Calculated properties

[G0W0 with spin-orbit coupling] HgCd2SeS2 in Cmc21: calculated band-gap energy = 1.47 eV
[B3LYP] CO15Zn16 in Cm, no. 8: volume per atom = 12.4 Å³/atom
[r2SCAN+rVV10, against HSE06's band edges] MoSe8W3 in P-6m2, no. 187, phosphorus replacing selenium (PSe): acceptor transition level relative to the valence band maximum = 0.08 eV, deepest defect transition level, from the nearer of the VBM and CBM = 0.08 eV
[r²SCAN] BiLaY in P4/nmm, no. 129: magnetization M = 0.05 Bohr magnetons per atom
[r²SCAN] NdPd3Si2 in Imma, no. 74 (remark: 4f moments left out; the magnetic order is undecided): magnetization M = 0.05 Bohr magnetons per atom
[r²SCAN] LaPt5(20-21) surface in P6/mmm, no. 191: γ_surf = 1.69 J m⁻²
[r²SCAN] CoFeSi2(010) surface in P21, no. 4: γ_surf = 2.18 J m⁻²
[r²SCAN] cryolite-type F6K3Y in P21/c, no. 14: formation energy from the elements = -3.58 eV atom⁻¹
[r2SCAN+rVV10] Cr3Si-type Mo3Pt(321) surface: E_vac − EF = 4.36 eV
[r²SCAN] BaGa3Ru in Pm-3m, no. 221: crystal density = 6.58 g/cm³, decomposition energy (negative if stable) = -52 meV atom⁻¹, cohesive energy = 3.90 eV atom⁻¹, density of states at the Fermi level = 0.56 per eV per atom
[GW (G₀W₀@HSE06)] BiKMg in P4/nmm, no. 129, start: HSE06: calculated band-gap energy = 1.34 eV [lab value: band gap = 0.02 eV (single crystal, 5.2 K, scanning tunnelling spectroscopy)]
[r²SCAN] Pt7Rh2 in P-31m, no. 162: crystal density = 19.24 g/cm³, decomposition energy (negative if stable) = 10 meV atom⁻¹, cohesive energy = 5.64 eV atom⁻¹, density of states at the Fermi level = 1.17 per eV per atom